Within HSE06, CuCoSr₂ [No. 160] (remark: doubtful) is found to have a wavenumber of the lowest-lying optical phonon at the Brillouin zone centre (negative if imaginary) of 64.29 cm-1.

GaInTe₃ [No. 36] (+4.5% strain along the [100] axis, no transverse cell relaxation) was studied in PBEsol+D3, where its calculated bandgap energy equals 0.2 eV.

Within LDA, Sn2PbSi5 [P-42m] (remark: without LO-TO splitting) is found to have a highest-frequency Γ mode without LO–TO splitting of 433 cm-1.

HfRbCsCl₆ [No. 216] was studied in PBEsol, where its effective mass of electrons equals 1.75 m₀.

AlGaNiAg [No. 99] was studied in MS0, where its DOS within ~0.2 eV of E_F equals 0.251 states/eV per atom and its average v_F equals 8.847 10⁵ m/s.

Within r2SCAN, Al₂Mn [No. 191] (remark: not the ground state) is found to have a DOS within ~0.2 eV of E_F of 0.529 states/eV per atom, a spin polarization near the Fermi level of -22.83 % and a maximum atom-resolved spin moment of 3.501 μ_B.

Ni₃CoMn₂Sc₂ [No. 69] was studied in r2SCAN, where its density ρ equals 6.533 g/cc, its nearest-neighbor distance averaged over all atoms equals 2.618 Å, its a equals 6.302 Å, its b equals 8.364 Å, its cell length c equals 8.386 Å and its mean bond length between the Co site and its 12 nearest neighbours equals 2.734 Å.

Within HISS, NbAg₃S₂TeSe [No. 8] ((001) biaxial strain, ε = -2%) is found to have a calculated E_g^dir of 2.701 eV.

Nb₂CuS₅O [No. 1] was studied in PET-OMAD-S (machine-learned potential) (remark: without LO-TO splitting), where its highest-frequency Γ mode without LO–TO splitting equals 628 cm-1.

H₅NF₂ [No. 44] was studied in HSE06+D3, where its calculated bandgap energy equals 8.8 eV.

Within PBEsol, Na₅CsH₄F₂ [No. 65] (remark: doubtful: the cell and its end members may not have kept one structure) is found to have an alloy formation enthalpy from the I4/mmm parent compounds Cs₃H₂F and Na₃H₂F of 110.8 meV per atom.

Within PBEsol+SOC, FeVF₆ [No. 148] is found to have a net magnetic moment μ of 0.4 μB/atom.

Within PBEsol, Ba2IrCu [R3m] (-1.5% biaxial strain in the (0001) plane) is found to have a DOS within ~0.2 eV of E_F of 0.509 states/eV per atom, a total energy per atom referenced to zero strain of 5.134 meV per atom and a mean in-plane stress σ_∥ (positive = tensile) of -1.661 GPa.

BiSBr [No. 11] ((100) biaxial strain, ε = -1.6%) was studied in HSE06+D3, where its calculated E_g^dir equals 2.661 eV, its total energy per atom referenced to zero strain equals 2.083 meV per atom and its mean in-plane stress σ_∥ (positive = tensile) equals -0.627 GPa. When BiSBr (Pnma) is measured, the smallest direct gap is 2.25 eV (nanostructure, optical absorption).

PdAlSrGe₂ [No. 119] was studied in r2SCAN, where its DOS within ~0.2 eV of E_F equals 0.228 states/eV per atom, its direction-averaged ω_p equals 4.310 eV, its free-carrier plasma energy in the ab plane equals 4.666 eV, its unscreened plasma frequency along c equals 3.491 eV, its ⟨ρλ⟩ (orientational average) equals 21.33 10⁻¹⁶ Ω m² and its (ρλ)_ab equals 18.66 10⁻¹⁶ Ω m².

Pb2As2STe4 [R3m] was studied in rVV10 (remark: doubtful: the gap is so narrow that the bands may be inverted), where its effective mass of electrons equals 0.16 m₀.